Ba4In2S5Te2 (P4/mbm): calculated and measured properties

### Lattice constant a
| source | value | notes |
|---|---|---|
| PBE | 8.482 Å | calculated |
| lab | 8.367 Å | X-ray diffraction at room temperature |

### Lattice constant c
| source | value | notes |
|---|---|---|
| PBE | 11.16 Å | calculated |
| lab | 11.04 Å | X-ray diffraction at room temperature |